First-principles data

Li2Ga in Cmcm, -1% uniaxial strain along [010] / hybrid DFT (HSE06) / calculated band gap 0.0 eV
ScInC in R-3m / DFT (r2SCAN) / calculated band gap 0.0 eV
Ba2SbBr in P4/mmm, on the lattice of Sr2SbBr / AM05 (remark: without LO-TO splitting) / highest zone-center phonon frequency 159 cm-1
YGaN2 in P3m1 / DFT (PBEsol) (remark: without LO-TO splitting) / highest zone-center phonon frequency 629 cm-1
ZnHfSb in P4/nmm / BEEF-vdW / calculated band gap 0.0 eV
BiSc3In2N6 in P3m1 / hybrid DFT (HSE06) / volume 13 Å³/atom
Sn4PbGeSi2 in I-4 / r2SCAN+SOC / calculated band gap 0.0 eV
TiTaW2Si2 in Fmm2 / r2SCAN+SOC / volume 15 Å³/atom
Ni2CuAl in I4/mmm, biaxially strained by +1% in the (001) plane / DFT (PBEsol) / density of states within about 0.2 eV of the Fermi level 0.317 states/eV per atom / mean Fermi velocity 6.874 10⁵ m/s
RbCO3 in R-3c, biaxially strained by -2.4% in the (11-20) plane / OFR2 (remark: doubtful: the average over energy may be far from the value at the Fermi level itself, and can even change the other way) / density of states within about 0.2 eV of the Fermi level 1.101 states/eV per atom
Sc2CuIn in P4/mmm, under 1 GPa pressure / DFT (PBEsol) / volume 19 Å³/atom
BaRhAsO6 in P312 / LDA+SOC / largest spin moment on one atom 0.005 μB
Li2AgCl3 in Immm / BEEF-vdW / formation energy -1.4 eV/atom
GeSi3 in P-4m2, shear strain of +4.5% between the [100] and [001] directions / PBEsol on HSE06 bands with spin–orbit coupling (remark: doubtful) / electron mobility at 300 K (mean over directions) 1520 cm²/(V s)
cooperite (PtS) / LAK / volume 19 Å³/atom; vs experimental value: volume 18.36 Å³/atom (diffraction)
SeO2 in Ama2 / DFT (PBEsol) / lowest optical phonon at the zone centre (negative if imaginary) 102.8 cm⁻¹ / mean electronic relative permittivity 4.067 / long-wavelength refractive index (mean over directions) 2.017; vs experimental value: SeO2 (P42/mbc): refractive index 1.76 (at 589 nm)
BaRhCoP2 in I-4m2, at the lattice parameters of BaRhCoAs2 / r2SCAN+rVV10 / net magnetic moment 0.2 μB/atom
Pb2AlNbO6 in Fm-3m / SOGGA / lowest optical phonon at the zone centre (negative if imaginary) 32.12 cm⁻¹ / mean electronic relative permittivity 6.945 / long-wavelength refractive index (mean over directions) 2.635 / birefringence (extraordinary less ordinary index) 0.000
RbGeH3 in R3m / DFT (PBEsol) / calculated smallest direct gap 1.712 eV
CsRb2Ir3S6 in Cm / hybrid DFT (HSE06) / density 6.900 g/cm³ / mean distance to the nearest neighbour 2.610 Å / lattice constant a 6.429 Å / lattice constant b 11.14 Å / lattice constant c 7.526 Å / β of the conventional cell 106.6 °
Hf4Nb4InSn in Cmmm / mBEEF / calculated band gap 0.0 eV
Pd3Ag in Pm-3m / optB88-vdW / lowest optical phonon at the zone centre (negative if imaginary) 134.3 cm⁻¹
LiCu2VS4 in P-42m / DFT (PBEsol) / formation energy -0.8 eV/atom
MoN2 in P-6m2, under 10 GPa pressure / rVV10 / calculated smallest direct gap 1.319 eV